Volume: calculated and measured

α-Li3V2(PO4)3
- calculated, r2SCAN+U: 11.18 Å³/atom
- expt.: 11.17 Å³/atom (290 K, diffraction)
- expt.: 11.12 Å³/atom (diffraction)

orpiment (As2S3)
- calculated, HSE: 28.88 Å³/atom
- calculated, MACE-MPA-0 (a learned potential that was trained on PBE), at its own relaxed structure and not DFT's: 27.96 Å³/atom
- calculated, PBE0: 28.86 Å³/atom
- calculated, GGA-PBEsol: 22.14 Å³/atom
- calculated, r²SCAN: 25.71 Å³/atom
- expt.: 23.14 Å³/atom (diffraction)

ZnH2Se2O8 (P21/c)
- calculated, r²SCAN: 12.2 Å³/atom
- calculated, r2SCAN+rVV10: 11.79 Å³/atom
- expt.: 12.20 Å³/atom (diffraction)

β-LiAsSe2
- calculated, GGA-PBEsol: 20.68 Å³/atom
- calculated, PET-OMat-S (machine-learned potential): 22.72 Å³/atom
- calculated, r²SCAN: 22.75 Å³/atom
- calculated, PET-OMAD-S+D3(BJ) (machine-learned potential): 19.24 Å³/atom
- calculated, HSE: 22.68 Å³/atom
- expt.: 21.74 Å³/atom (100 K, diffraction)